First-principles data

Measurements on BaSe3 (P-421m) find a smallest direct gap of 1.7 eV (powder, optical absorption edge). When barium triselenide in #7 is calculated with r²SCANh+SOC (remark: doubtful: it relaxed to a cell whose proportions differ from the given one's by over 8%), the calculated minimum direct energy gap is 1.481 eV.